Computed values

Compound & Space group & System & Theory & Remark & Result & lab value \\
\hline
WMo$_{2}$Ge$_{6}$(0 1 0) slab & Immm, #71 & 12.3 Å thin film & HSEsol & doubtful: it includes the strain energy of another functional's geometry & surface energy σ 2.02 J/m2 & - \\
WCu$_{4}$ & Pm, #6 & neutral O interstitial ($\mathrm{O_{i}}$), calculated in a cell of 30 atoms & r2SCAN & - & greatest distance moved by any host atom 2.077 Å & - \\
HfCl$_{2}$Br$_{2}$ & P2/c, #13 & vanadium incorporated on the Hf sublattice, 1/6 substitution & HSE06+D3(BJ) & doubtful & computed largest spacing between adjacent energy levels near the Fermi level 2.132 eV & - \\
Sc$_{2}$Pd$_{2}$Ga & Immm, #71 & - & PBEsol & - & bulk modulus K 120 GPa & - \\
Sr$_{3}$CaMgIn$_{3}$ & R3m, #160 & - & r2SCAN & - & ρ 4.268 g/cc; average nearest-neighbour interatomic distance 3.437 Å; cell length a 5.692 Å; lattice parameter c 27.94 Å; Sr–neighbour distance averaged over the 8 closest atoms 3.489 Å; Ca–neighbour distance averaged over the 8 closest atoms 3.490 Å & - \\
HfZrMoZn & P4mm & neutral Zr-on-Zn antisite, 32-atom cell, from the pure elements & r2SCAN & - & formation energy 1.39 eV & - \\
In$_{4}$GaAl$_{3}$Sb$_{8}$ & R3m, #160 & Cd incorporated on the In sublattice ($\mathrm{Cd_{In}}$) (site 1 of 2), 1/8 substitution & r2SCAN & - & substitution energy E$_{sub}$ 0.63 eV & - \\
CaCuW2O8 & P-1 & F substituting for O (site 4 of 4), 1 in 32 & r2SCAN+D3(BJ) & doubtful: it includes the strain energy of another functional's geometry & substitution energy E$_{sub}$ -1.22 eV & - \\
CaPdGa$_{11}$ & P-1, #2 & neutral Ga vacancy defect ($\mathrm{Vac_{Ga}}$) (7-fold site), calculated in a cell of 26 atoms & r2SCAN & - & electronic DOS in a window of about ±0.4 eV centered on the Fermi energy 0.340 states/eV per atom & - \\
Sc6GeTe5 & C2/m & - & r2SCAN & - & formation energy -1.31 eV atom⁻¹ & - \\
ZrBrCl & R3m & - & r2SCAN & - & computed energy band gap 0.95 eV & - \\
PtOF$_{2}$ & Pca2$_{1}$, #29 & atomically thin sheet, layer count 1 & rVV10 & - & formation energy -1.03 eV atom⁻¹ & - \\
Nb4Au & C2/m & (001) surface, 21.7 Å film & PBEsol & - & electronic DOS in a window of about ±0.2 eV centered on the Fermi energy 0.919 states/eV per atom & - \\
Ta$_{2}$Nb$_{3}$ & Fmmm, #69 & - & r2SCAN+SOC & - & computed energy band gap 0.00 eV & - \\
chalcopyrite CuAlSe$_{2}$ & I-42d, #122 & - & evGW@r2SCAN & - & computed largest spacing between adjacent energy levels near the Fermi level 2.147 eV; computed highest occupied to lowest unoccupied eigenvalue gap 2.147 eV & band gap 2.67 eV (295 K) \\
CaAuZn$_{3}$ & - & (100)-oriented film, approximately 8 Å thick, with Pt on the outermost Au sites & optB88-vdW & doubtful & electronic DOS in a window of about ±0.2 eV centered on the Fermi energy 0.345 states/eV per atom & - \\
MnAlSi & Pnma, #62 & - & PBEsol & - & Debye temperature from elastic wave velocities 765.2 K & - \\
Ti$_{2}$PdN & R-3m, #166 & - & HSE06 & - & electronic DOS in a window of about ±0.2 eV centered on the Fermi energy 0.403 states/eV per atom; ⟨v$_{F}$⟩ 4.343 10⁵ m/s & - \\
Na$_{2}$CN$_{2}$(1 0 0) slab & C2/m, #12 & 11.8 Å thin film & r2SCAN & - & conduction band minimum below the vacuum level 1.33 eV & - \\
Ba$_{3}$PtAs$_{4}$ & Immm, #71 & neutral He interstitial ($\mathrm{He_{i}}$), calculated in a cell of 40 atoms & r2SCAN & - & greatest distance moved by any host atom 0.028 Å & - \\
Zr$_{2}$ZnSi & C2, #5 & Nb incorporated on the Zr sublattice ($\mathrm{Nb_{Zr}}$) (next to 3 Si and 4 Zn), 1/14 substitution & SOGGA & doubtful: it includes the strain energy of another functional's geometry & substitution energy E$_{sub}$ 0.65 eV & - \\
CuAsF$_{5}$ & C2/c, #15 & - & r2SCAN+D3(BJ) & not the ground state & formation energy -2.01 eV atom⁻¹ & - \\
RuPdGa$_{2}$(1 1 0) slab & P4/mmm, #123 & 6.5 Å thin film & PET-MAD-S 1.6 (machine-learned potential) & - & surface energy σ 1.55 J/m2 & - \\
Al1 Ga1 In4 P3 Sb3 & Pmm2 & - & PET-MAD-S 1.6 (machine-learned potential) & - & polycrystalline longitudinal sound velocity 4.322 km s⁻¹; transverse wave speed c$_{T}$ in a polycrystalline solid 2.393 km s⁻¹; Debye temperature from elastic wave velocities 261.5 K & - \\